## ordered Cd₀.₁Hg₀.₁Zn₀.₈Se₀.₆Te₀.₄ (space group C2, #5)
Stillinger-Weber (force field) results
Voigt–Reuss–Hill shear modulus: 27.54 GPa
modulus of elasticity (Hill average): 72.59 GPa
Γ-point frequency of the computational cell's topmost phonon branch: 320.3 cm^-1
enthalpy of mixing ΔH_mix from the Imm2 end members CdZn₄Se₃Te₂ and HgZn₄Se₃Te₂: 0.006 meV/atom
Poisson's ratio (Voigt–Reuss–Hill average): 0.318
v_L (polycrystal): 4.210 km/s

## ordered SnS₀.₂₅Se₁.₇₅ (space group Cm, #8)
PET-OMat-S+D3(BJ) (machine-learned potential) results
Voigt–Reuss–Hill shear modulus: 17.90 GPa
modulus of elasticity (Hill average): 46.03 GPa
Poisson's ratio (Voigt–Reuss–Hill average): 0.286

## In2PAs (space group P4/mmm)
PET-OMAD-S (machine-learned potential) results
Voigt–Reuss–Hill shear modulus: 31.52 GPa
modulus of elasticity (Hill average): 82.06 GPa
C11: 109.2 GPa
C12: 72.84 GPa
C13: 25.10 GPa
C33: 156.7 GPa

## IrMn₂Hf₃ (space group P4/mmm, #123)
MACE-MPA-0 (machine-learned potential) results
Voigt–Reuss–Hill shear modulus: 76.19 GPa
modulus of elasticity (Hill average): 195.3 GPa
C11: 260.8 GPa
C12: 104.8 GPa
C13: 95.04 GPa
C33: 235.3 GPa

## double perovskite ZrLa₂MgO₆
MACE-MPA-0 (machine-learned potential) results
Voigt–Reuss–Hill shear modulus: 67.06 GPa
modulus of elasticity (Hill average): 172.6 GPa
Poisson's ratio (Voigt–Reuss–Hill average): 0.287
v_L (polycrystal): 6.138 km/s
isotropic aggregate V_S: 3.354 km/s
elastic-constant Debye temperature T_D: 466.2 K

## Ti3NbMn4 (space group Pmmm)
PET-OMat-S (machine-learned potential) results
Voigt–Reuss–Hill shear modulus: 63.54 GPa
modulus of elasticity (Hill average): 169.7 GPa
Poisson's ratio (Voigt–Reuss–Hill average): 0.336

## ordered MnAl₁.₅Ga₁.₅ (space group C222, #21)
HSE06 hybrid DFT results
remark: doubtful
Voigt–Reuss–Hill shear modulus: 37.12 GPa
modulus of elasticity (Hill average): 93.57 GPa
Γ-point frequency of the computational cell's topmost phonon branch: 309.7 cm^-1
enthalpy of mixing ΔH_mix from the I4/mmm end members MnAl₃ and MnGa₃: -3.284 meV/atom
Poisson's ratio (Voigt–Reuss–Hill average): 0.260
v_L (polycrystal): 4.712 km/s

## Y₂CaSe₄ (space group Imma, #74)
PET-OMAD-S (machine-learned potential) results
Voigt–Reuss–Hill shear modulus: 28.00 GPa
modulus of elasticity (Hill average): 68.68 GPa
Poisson's ratio (Voigt–Reuss–Hill average): 0.226
v_L (polycrystal): 4.128 km/s
isotropic aggregate V_S: 2.455 km/s
elastic-constant Debye temperature T_D: 268.9 K

## rock-salt ZnO (space group Fm-3m)
DFT (PBEsol) results
Voigt–Reuss–Hill shear modulus: 69.42 GPa
modulus of elasticity (Hill average): 185.2 GPa
C11: 254.9 GPa
C12: 150.8 GPa
C44: 84.17 GPa
Poisson's ratio (Voigt–Reuss–Hill average): 0.334
measured: ZnO (P63mc): shear modulus 45.5 GPa (298 K, isotropic average from single-crystal elastic constants), Young's modulus 123.5 GPa (polycrystal, 298 K), Poisson's ratio 0.345 (isotropic average of measured elastic constants)

## ScGa2F9 (space group P-3m1)
r2SCAN meta-GGA results
Voigt–Reuss–Hill shear modulus: 54.60 GPa
modulus of elasticity (Hill average): 141.8 GPa
isotropic aggregate V_S: 3.998 km/s
elastic-constant Debye temperature T_D: 546.4 K

## PtIrMg₄Si₂ (space group P-6m2, #187)
PET-OMat-S (machine-learned potential) results
Voigt–Reuss–Hill shear modulus: 67.95 GPa
modulus of elasticity (Hill average): 166.2 GPa
C11: 232.9 GPa
C12: 93.02 GPa
C13: 40.34 GPa
C33: 136.6 GPa

## Cu₅Pt₄Co (space group P-1, #2)
MACE-MPA-0 (machine-learned potential) results
Voigt–Reuss–Hill shear modulus: 62.44 GPa
modulus of elasticity (Hill average): 167.6 GPa
Poisson's ratio (Voigt–Reuss–Hill average): 0.342
v_L (polycrystal): 4.272 km/s
isotropic aggregate V_S: 2.091 km/s
elastic-constant Debye temperature T_D: 294.0 K

## melilite-type ZnSr₂Ge₂OS₆
HSE06 hybrid DFT results
Voigt–Reuss–Hill shear modulus: 23.80 GPa
modulus of elasticity (Hill average): 61.02 GPa
C11: 84.95 GPa
C12: 35.74 GPa
C13: 24.35 GPa
C33: 81.83 GPa

## ordered AuAl₀.₅Ga₀.₅GeSe₄ (space group C2, #5)
PET-MAD-S 1.6 (machine-learned potential) results
Voigt–Reuss–Hill shear modulus: 20.34 GPa
modulus of elasticity (Hill average): 52.13 GPa
Γ-point frequency of the computational cell's topmost phonon branch: 363.8 cm^-1
enthalpy of mixing ΔH_mix from the I-4 end members AuGaGeSe₄ and AuAlGeSe₄: 0.115 meV/atom
Poisson's ratio (Voigt–Reuss–Hill average): 0.282
v_L (polycrystal): 3.328 km/s

## ordered Mg₂In₂.₅Ga₀.₅ (space group P-1, #2)
PET-OMat-S (machine-learned potential) results
Voigt–Reuss–Hill shear modulus: 4.82 GPa
modulus of elasticity (Hill average): 13.93 GPa
Poisson's ratio (Voigt–Reuss–Hill average): 0.444
v_L (polycrystal): 3.030 km/s
isotropic aggregate V_S: 0.959 km/s
elastic-constant Debye temperature T_D: 113.6 K

## La2Ir2Au (space group P2/m)
MACE-MPA-0 (machine-learned potential) results
Voigt–Reuss–Hill shear modulus: 26.95 GPa
modulus of elasticity (Hill average): 73.48 GPa
Poisson's ratio (Voigt–Reuss–Hill average): 0.363
v_L (polycrystal): 3.238 km/s
isotropic aggregate V_S: 1.501 km/s
elastic-constant Debye temperature T_D: 174.8 K

## Ca₃PClI₂ (space group P4/mmm, #123)
HSE06 hybrid DFT results
Voigt–Reuss–Hill shear modulus: 22.81 GPa
modulus of elasticity (Hill average): 56.29 GPa
C11: 84.49 GPa
C12: 15.71 GPa
C13: 10.90 GPa
C33: 74.42 GPa

## Pt2Pd3Cu (space group P4/mmm)
PET-MAD-S 1.6 (machine-learned potential) results
Voigt–Reuss–Hill shear modulus: 53.01 GPa
modulus of elasticity (Hill average): 145.2 GPa
C11: 276.2 GPa
C12: 125.6 GPa
C13: 160.7 GPa
C33: 227.4 GPa

## NbGaO₄ (space group Pnc2, #30)
SevenNet-l3i5 (machine-learned potential) results
Voigt–Reuss–Hill shear modulus: 54.61 GPa
modulus of elasticity (Hill average): 148.0 GPa
Poisson's ratio (Voigt–Reuss–Hill average): 0.355
v_L (polycrystal): 6.560 km/s
isotropic aggregate V_S: 3.112 km/s
elastic-constant Debye temperature T_D: 467.0 K

## Mo₅Ta₄Ti (space group P4/mmm, #123)
PET-OMAD-S (machine-learned potential) results
Voigt–Reuss–Hill shear modulus: 41.96 GPa
modulus of elasticity (Hill average): 117.7 GPa
C11: 292.2 GPa
C12: 157.5 GPa
C13: 157.0 GPa
C33: 289.3 GPa

## Ba₃SiS₃O₂ (space group Cmm2, #35)
SevenNet-0+D3(BJ) (machine-learned potential) results
Voigt–Reuss–Hill shear modulus: 13.31 GPa
modulus of elasticity (Hill average): 36.61 GPa
Γ-point frequency of the computational cell's topmost phonon branch: 909.7 cm^-1
Poisson's ratio (Voigt–Reuss–Hill average): 0.375
v_L (polycrystal): 4.010 km/s
isotropic aggregate V_S: 1.792 km/s

## PdNiGa₂V₁₂ (space group Fm-3, #202)
MACE-MPA-0 (machine-learned potential) results
Voigt–Reuss–Hill shear modulus: 51.27 GPa
modulus of elasticity (Hill average): 135.9 GPa
Γ-point frequency of the computational cell's topmost phonon branch: 172.2 cm^-1
enthalpy of mixing ΔH_mix from the Pm-3 end members V₆GaNi and V₆GaPd: -1.355 meV/atom
Poisson's ratio (Voigt–Reuss–Hill average): 0.326
v_L (polycrystal): 5.289 km/s

## GaPt₂Fe (space group I4/mmm, #139)
MACE-MPA-0 (machine-learned potential) results
Voigt–Reuss–Hill shear modulus: 54.04 GPa
modulus of elasticity (Hill average): 147.5 GPa
C11: 234.4 GPa
C12: 159.0 GPa
C13: 153.9 GPa
C33: 227.4 GPa

## ordered AgAlSTe₀.₅Se₀.₅ (space group P1, #1)
PET-OMat-S (machine-learned potential) results
Voigt–Reuss–Hill shear modulus: 18.84 GPa
modulus of elasticity (Hill average): 50.45 GPa
Γ-point frequency of the computational cell's topmost phonon branch: 405.7 cm^-1
enthalpy of mixing ΔH_mix from the Cc end members AgAlSTe and AgAlSSe: 4.438 meV/atom
Poisson's ratio (Voigt–Reuss–Hill average): 0.339
v_L (polycrystal): 4.131 km/s

## La₂GeS₅ (space group Pbam, #55)
DFT (PBEsol) results
Voigt–Reuss–Hill shear modulus: 38.57 GPa
modulus of elasticity (Hill average): 100.4 GPa
Poisson's ratio (Voigt–Reuss–Hill average): 0.302
v_L (polycrystal): 5.169 km/s
isotropic aggregate V_S: 2.755 km/s
elastic-constant Debye temperature T_D: 332.9 K

## ordered Ba₀.₇₅Sr₀.₂₅InP (space group I4mm, #107)
PET-MAD-S 1.6 (machine-learned potential) results
Voigt–Reuss–Hill shear modulus: 11.76 GPa
modulus of elasticity (Hill average): 31.63 GPa
Γ-point frequency of the computational cell's topmost phonon branch: 322.1 cm^-1
enthalpy of mixing ΔH_mix from the P4/nmm end members SrInP and BaInP: 11.11 meV/atom
Poisson's ratio (Voigt–Reuss–Hill average): 0.344
v_L (polycrystal): 3.272 km/s

## Bi₅SbTe₂S₇ (space group Cm, #8)
MACE-MPA-0+D3(BJ) (machine-learned potential) results
Voigt–Reuss–Hill shear modulus: 15.68 GPa
modulus of elasticity (Hill average): 40.51 GPa
Γ-point frequency of the computational cell's topmost phonon branch: 263.9 cm^-1
enthalpy of mixing ΔH_mix from the Cm end members Bi₅SbTe₉ and Bi₅SbS₉: -1.718 meV/atom
Poisson's ratio (Voigt–Reuss–Hill average): 0.292

## Sn₂Ga₃PtY₃ (space group P-62m, #189)
MACE-MPA-0 (machine-learned potential) results
Voigt–Reuss–Hill shear modulus: 26.78 GPa
modulus of elasticity (Hill average): 71.16 GPa
C11: 87.26 GPa
C12: 57.70 GPa
C13: 51.60 GPa
C33: 133.7 GPa

## CuPt₇Ni (space group Imm2, #44)
SevenNet-l3i5 (machine-learned potential) results
Voigt–Reuss–Hill shear modulus: 60.29 GPa
modulus of elasticity (Hill average): 166.0 GPa
Γ-point frequency of the computational cell's topmost phonon branch: 195.3 cm^-1
enthalpy of mixing ΔH_mix from the I4/mmm end members Ni₈Cu and Pt₈Cu: -11.45 meV/atom
Poisson's ratio (Voigt–Reuss–Hill average): 0.377
v_L (polycrystal): 4.065 km/s

## PdCs₂H₆ (space group Fm-3m, #225)
r2SCAN meta-GGA results
Voigt–Reuss–Hill shear modulus: 5.37 GPa
modulus of elasticity (Hill average): 14.18 GPa
C11: 20.16 GPa
C12: 9.74 GPa
C44: 5.47 GPa
Poisson's ratio (Voigt–Reuss–Hill average): 0.321

## CaTi2N3 (space group Immm)
PET-MAD-S 1.6 (machine-learned potential) results
Voigt–Reuss–Hill shear modulus: 93.56 GPa
modulus of elasticity (Hill average): 234.9 GPa
Poisson's ratio (Voigt–Reuss–Hill average): 0.255
v_L (polycrystal): 8.258 km/s
isotropic aggregate V_S: 4.734 km/s
elastic-constant Debye temperature T_D: 688.0 K

## Al₂HfSr₃O₉ (space group P-3m1, #164)
MACE-MPA-0 (machine-learned potential) results
Voigt–Reuss–Hill shear modulus: 69.03 GPa
modulus of elasticity (Hill average): 180.1 GPa
C11: 246.0 GPa
C12: 107.9 GPa
C13: 109.6 GPa
C33: 234.9 GPa